Calculated properties

With rev-vdW-DF2, we obtain for Mo₂WRu₃Ni₆ [C2/m] (-3.6% biaxial strain in the (001) plane) a calculated VBM–CBM gap of 0.00 eV.

Calculations on ordered Ga₀.₂₅Al₀.₇₅Sb₀.₇₅As₀.₂₅ [Pm] with DFT (LDA) yield an enthalpy of formation of -0.19 eV per atom.

When unstrained ZnSnAs2 (I-42d) is measured, the band gap is 0.7 eV (polycrystal, thermal gap from Arrhenius slope of high-temperature conductivity). Calculations on chalcopyrite ZnSnAs₂ (-0.5% biaxial strain in the (001) plane) with DFT-HSE06 yield a calculated lowest direct bandgap of 0.679 eV, a strain energy per atom of 0.395 meV/atom and an average in-plane normal stress (+ tensile, − compressive) of -0.489 GPa.

Calculations on PdPtF₆ [R-3] (-1% uniaxial strain along [0001]) with DFT-r2SCAN yield an average DOS within approximately ±0.2 eV of the Fermi level of 1.104 states/eV per atom.

Calculations on ordered In₀.₂₅Al₀.₇₅Sb [P-4m2] with DFT-PBEsol yield a crystallographic density D_x of 4.636 g/cm3, a ⟨d_NN⟩ of 2.692 Å, a lattice parameter a of 4.426 Å, a c-axis length of 12.48 Å and an average In-site bond length (4 nearest neighbors) of 2.794 Å.

Experiment gives Pd (Fm-3m) a volume of 14.75 Å³/atom (diffraction). Calculations on face-centered cubic Pd with WC yield a mean atomic volume of 14.7 Å3/atom.

With DFT-PBEsol, we obtain for ordered Sr₀.₂₅Ca₀.₇₅Ag₂ [Cm] an enthalpy of formation of -0.27 eV per atom.

With DFT-HSE06, we obtain for ZnTlAlSe₃Te [P1] (-1.5% biaxial strain in the (001) plane, other dimensions held) a calculated VBM–CBM gap of 1.32 eV.

With SevenNet-0 (machine-learned potential), we obtain for Sc3BiAs4O16 [P2] an enthalpy of formation of -1.96 eV per atom.

Calculations on CdBe₄S₂Se₃ [Imm2] with DFT-PBEsol yield an enthalpy of formation of -0.81 eV per atom.

Calculations on PbSnSe2 [P4/mmm] (+1.6% biaxial strain in the (001) plane) with DFT-PBEsol yield a strain energy per atom of 6.067 meV/atom and an average in-plane normal stress (+ tensile, − compressive) of 2.153 GPa.

With DFT-r2SCAN, we obtain for ordered LiSn₀.₅Ge₀.₅Se₁.₅S₀.₅ [Cm] a mean atomic volume of 24.2 Å3/atom.

With DFT-PBEsol, we obtain for La₂ZnHfO₆ [R-3] (remark: doubtful: two programs disagree under PBEsol) an electron effective mass m* of 2.21 mₑ.

With TASK, we obtain for InSiTe2S [C2] (at 2 GPa) a calculated VBM–CBM gap of 0.94 eV.

Calculations on Y₂N [P-3m1] with DFT-r2SCAN yield an in-plane ρλ product of 13.69 10⁻¹⁶ Ω m² and an out-of-plane (c-axis) ρλ product of 18.16 10⁻¹⁶ Ω m².

With DFT-r2SCAN, we obtain for MgTi₂Cu₃ [P4/mmm] (on the lattice of MgTi2Pd3) an average DOS within approximately ±0.2 eV of the Fermi level of 0.724 states/eV per atom, a spin polarisation of the electronic states near the Fermi level of 13.14 % and a maximum spin magnetic moment on a single atom of 0.798 Bohr magnetons.

With DFT-PBEsol, we obtain for ordered K₀.₅Cs₀.₅LiS [P4mm] an orientationally averaged refractive index in the long-wavelength limit of 2.004 and a refractive index difference n_e − n_o of -0.034.

With PET-OMat-S (machine-learned potential), we obtain for Zr₃WN₄ [Pmm2] a lowest optical phonon frequency at Γ (imaginary shown as negative) of 125.6 cm⁻¹.

With DFT-r2SCAN, we obtain for PdAg₃N [Pm-3m] (remark: doubtful) a bulk resistivity at room temperature of 18.8 μΩ-cm.

With r2SCAN0+SOC, we obtain for Ca₂MgNBi [P4/mmm] a mean atomic volume of 21.0 Å3/atom.

With HSEsol, we obtain for Ti6ZnSn [Pm-3] a B_0 of 130 GPa.

With DFT-PBEsol, we obtain for NbCuRhAl [P4mm] a C13 of 148.9 GPa, a C33 of 260.9 GPa, a C44 of 130.8 GPa, an unscreened plasma energy averaged over polarisation directions of 4.954 eV, an intraband plasma energy for polarisation parallel to the basal plane of 5.392 eV and a c-axis Drude plasma frequency of 3.932 eV.

Calculations on HfTaNbC3 [P3m1] (-1.2% biaxial strain in the (11-20) plane) with DFT-r2SCAN yield a strain perpendicular to the (11-20) plane of 0.710 %.

Calculations on Hf₂S [P6₃/mmc] (+0.75% biaxial strain in the (0001) plane) with DFT-r2SCAN (remark: without LO-TO splitting) yield an ω_max(Γ) of 314 cm⁻¹.

Calculations on ordered Sn₀.₇₅Ge₀.₂₅S₂ [P1] with DFT-HSE06 yield a calculated VBM–CBM gap of 2.73 eV.

Calculations on kesterite Ag₂ZnSnTe₄ (+1.5% biaxial strain in the (001) plane) with DFT-PBEsol yield a lowest optical phonon frequency at Γ (imaginary shown as negative) of 30.09 cm⁻¹.

Calculations on PoGa2S4 [I4/m] with DFT (LDA) (remark: without LO-TO splitting) yield an ω_max(Γ) of 401 cm⁻¹.

Calculations on AuCu2Zn [I4/mmm] with r2SCAN+rVV10+SOC yield an enthalpy of formation of -0.13 eV per atom.

With TASK, we obtain for AlB2N2P [I-4m2] (+3% uniaxial strain along [001], other dimensions held) a calculated VBM–CBM gap of 1.79 eV.

Calculations on Sr₂AuP [Fm-3m] with PBEsol+D3 yield an enthalpy of formation of -0.94 eV per atom.

Calculations on ordered Sr₀.₅Ca₀.₅PbTe₀.₅Se₁.₅ [Pm] with PET-OMat-S (machine-learned potential) yield a Hill shear modulus of 24.21 GPa, a Young's modulus (Voigt–Reuss–Hill average) of 60.86 GPa, a highest zone-center phonon frequency of the computed cell of 175.9 cm⁻¹, a Voigt-Reuss-Hill Poisson ratio ν_VRH of 0.257, a polycrystalline longitudinal elastic wave velocity v_l of 3.504 km/s and a transverse acoustic velocity v_T in polycrystalline form of 2.005 km/s.

Calculations on Sn5GeSi4 [Imm2] with LAK (remark: doubtful: it includes the strain energy of another functional's geometry) yield an enthalpy of formation of 0.17 eV per atom.